Computed values

tetragonal ordered CaHf0.5Ti0.5O3 (space group I4/m), 1.5 GPa by PBE0 → calculated minimum direct band gap 5.371 eV
monoclinic Zn3Ni2Ta2 (space group C2/m) by PBEsol → E_f -0.13 eV per atom
tetragonal PdTi (space group P4/nmm) by EAM (force field) → average volume per atom 16.7 Å^3/atom [experimental value: PdTi (Pm-3m): volume 16.08 Å³/atom (diffraction)]
rhombohedral Sn2Cd2MgSe5 (space group R3m), ordering with R3m symmetry, 20% of pairs unlike by r2SCAN → lattice parameter a 4.086 Å, cell length c 50.30 Å, density 6.037 g/cc, mean distance to the closest neighbouring atom 2.870 Å
orthorhombic Cu2CoO3 (space group Cmmm) by r2SCAN (remark: not the ground state) → total magnetic moment per atom 0.43 μB/atom
triclinic C4H16B5NO11 (space group P1), +0.75% (001) biaxial strain by HSE12 → average electron effective mass 0.72 mₑ
hexagonal AuTa4C2As (space group P-6m2), -0.8% (0001) biaxial strain by r2SCAN → ε⊥ (normal to the (0001) plane) 0.687 %
Sb2S2Se (space group R-3m) by rev-vdW-DF2 → hole conductivity effective mass (directional harmonic mean) 0.351 mₑ, shear modulus (VRH average) 23.42 GPa, aggregate Young's modulus Y (VRH) 57.98 GPa, C11 91.11 GPa, C12 28.41 GPa
SrZnSi2O6 (space group R-3) by r2SCAN → average electron effective mass 0.53 mₑ
SnGeO4 (space group Cmmm) by PBEsol → average volume per atom 10.8 Å^3/atom
Bi2InS4I (space group C2/m) by PET-MAD-S 1.6 (machine-learned potential) → min. optical phonon freq. at Γ (imag. as negative) 33.52 cm-1
Sc2CoAl4Ge2 (space group I4/mmm), -3.6% biaxial strain in the (100) plane by PBEsol+DMFT → calculated bandgap 0.00 eV
monoclinic ZrGe3O8 (space group C2/m) by r2SCAN → density 5.931 g/cc, mean distance to the closest neighbouring atom 1.910 Å, lattice parameter a 8.976 Å, b-axis length 6.009 Å, cell length c 4.539 Å, conventional unit-cell parameter β 91.33 deg
trigonal Si6C5Sn (space group P3m1), 1 GPa by HSE06 → calculated bandgap 0.00 eV
triclinic AlGaSTeSe (space group P1), -0.5% (100) biaxial strain by PBEsol → photon energy at which the absorption coefficient reaches 10 μm⁻¹ 2.401 eV, R(589 nm) 30.71 %, refractive index at 589 nm 3.482, imaginary part of the refractive index at 589 nm 0.113, refractive index at 193 nm 1.645, imaginary part of the refractive index at 193 nm 2.322
orthorhombic AlNiIrCu (space group Pmmm) by PET-OMat-S (machine-learned potential) → shear modulus (VRH average) 69.68 GPa, aggregate Young's modulus Y (VRH) 186.7 GPa, Poisson's ratio from the Hill-averaged bulk and shear moduli 0.340, polycrystalline longitudinal sound velocity 5.059 km/s, transverse sound velocity vt of the polycrystalline aggregate 2.492 km/s, Debye temperature ΘD from the average sound velocity 357.7 K
CsCaSbCl6 (space group P312), -0.5% biaxial strain in the (0001) plane by HSE06 → calculated minimum direct band gap 4.465 eV, 50th-percentile optical transition energy 9.150 eV, E(ε) − E(0) 0.184 meV atom⁻¹, average in-plane stress (tensile positive) -0.138 GPa
ZrTeClI (space group R3m) by HISS → calculated minimum direct band gap 1.642 eV, hole conductivity effective mass (directional harmonic mean) 0.691 mₑ
tetragonal Rh2Fe3 (space group P4/mmm) by LDA → electronic DOS in a window of about ±0.2 eV centered on the Fermi energy 0.964 states/eV per atom, spin polarization P close to the Fermi level -50.84 %, maximum local spin moment 3.111 μB
tetragonal K2LuCeF8 (space group P4/mmm) by HSE06 → maximum local spin moment 0.974 μB
Cd2HgS2Te (space group Imm2) by HSEsol → calculated minimum direct band gap 0.815 eV
monoclinic Sn3Ag8 (space group C2/m) by MS0 → electronic DOS in a window of about ±0.4 eV centered on the Fermi energy 0.294 states/eV per atom
monoclinic AlScY2O6 (space group C2/m) by SCAN → hole conductivity effective mass (directional harmonic mean) 1.085 mₑ
Sc2TiSbO6 (space group R3) by LDA → maximum local spin moment 0.620 μB